Sr3Cu2Sc2O5S2 (space group No. 139) was studied in r²SCAN, where its formation energy equals -2.7 eV per atom. Ba24GeNb15O64 (space group No. 160) was studied in r²SCAN, where its formation energy equals -3.1 eV per atom. Within revTPSS, Sr2Ag6In (space group P-3m1) is found to have a formation energy of -0.2 eV per atom. Within r²SCAN, Ne63Tl (space group No. 225) is found to have a formation energy of 0.0 eV per atom. Within r²SCAN, Cd2TiO4 (space group No. 55) is found to have a formation energy of -2.1 eV per atom. Zr8Ge7OsO32 (space group No. 5) was studied in r²SCAN, where its formation energy equals -2.7 eV per atom. TiTa4S10 (space group No. 2) was studied in r²SCAN, where its formation energy equals -1.2 eV per atom. Within r²SCAN+rVV10, Hg2CdSe3 (space group No. 9) is found to have a formation energy of -0.4 eV per atom. Within r²SCAN+rVV10, Cd2MnTe3 (space group No. 156) is found to have a formation energy of -0.5 eV per atom. Ca2Pd3Al (space group No. 166) was studied in r²SCAN+rVV10, where its formation energy equals -0.8 eV per atom. Within r²SCAN, Sr8Pd23TaO32 (space group No. 44) is found to have a formation energy of -1.4 eV per atom. TaSb3O8 (space group No. 7) was studied in r²SCAN, where its formation energy equals -2.0 eV per atom. Li7Cd2 (space group P-3m1) was studied in r²SCAN, where its formation energy equals -0.2 eV per atom. Sn4S5 (space group No. 87) was studied in HSE06+D3, where its formation energy equals -0.4 eV per atom. Within r²SCANh, MgZnSn2(SO4)6 (space group R3) is found to have a formation energy of -1.6 eV per atom. SrHgSiS4 (space group No. 40) was studied in HSE, where its formation energy equals -1.1 eV per atom. K2SrNb2O7 (space group No. 139) was studied in r²SCAN+rVV10, where its formation energy equals -2.9 eV per atom. Within r²SCAN, CrMn4Co10Si5 (space group R-3m) is found to have a formation energy of -0.5 eV per atom. Within GGA-PBEsol, Sc2Ir3Al (space group Cmmm) is found to have a formation energy of -1.0 eV per atom. When PtTe2 (P-3m1) is measured, the formation enthalpy is -81 kJ/mol, or -0.28 eV/atom (powder, 298.15 K, calorimetry). Within r²SCAN+rVV10, moncheite (PtTe2) is found to have a formation energy of -0.4 eV per atom. InSn6Se8 (space group No. 148) was studied in r²SCAN+rVV10, where its formation energy equals -0.4 eV per atom. Within HSE, ordered Mg0.25Hg0.25Cd0.5Se (space group No. 121) is found to have a formation energy of -0.8 eV per atom. Within r²SCAN+rVV10, PbBrF (space group No. 129) is found to have a formation energy of -1.9 eV per atom. Within r²SCAN+rVV10, HfMoSi (space group No. 62) is found to have a formation energy of -0.8 eV per atom. Sr2PaO4 (space group No. 55) was studied in r²SCAN, where its formation energy equals -3.4 eV per atom. PbMg28Cd2ZnO32 (space group I4/mmm) was studied in r²SCANh, where its formation energy equals -2.7 eV per atom. Ba2InSbSe5 (space group No. 36) was studied in r²SCANh, where its formation energy equals -1.4 eV per atom. BaAg2SnS4 (space group No. 23) was studied in r²SCAN, where its formation energy equals -0.9 eV per atom. Bi2SiO5 (space group No. 36) was studied in r²SCAN, where its formation energy equals -2.0 eV per atom. Within r²SCAN+U, BaFeF4 (space group No. 36) is found to have a formation energy of -3.4 eV per atom. In experiments on Y6WO12 (R-3), the formation enthalpy is -6694 kJ/mol, or -3.6515 eV/atom. Y6WO12 (space group No. 148) was studied in HSEsol, where its formation energy equals -3.5 eV per atom. Y7ScO12 (space group No. 15) was studied in r²SCAN+rVV10, where its formation energy equals -3.9 eV per atom.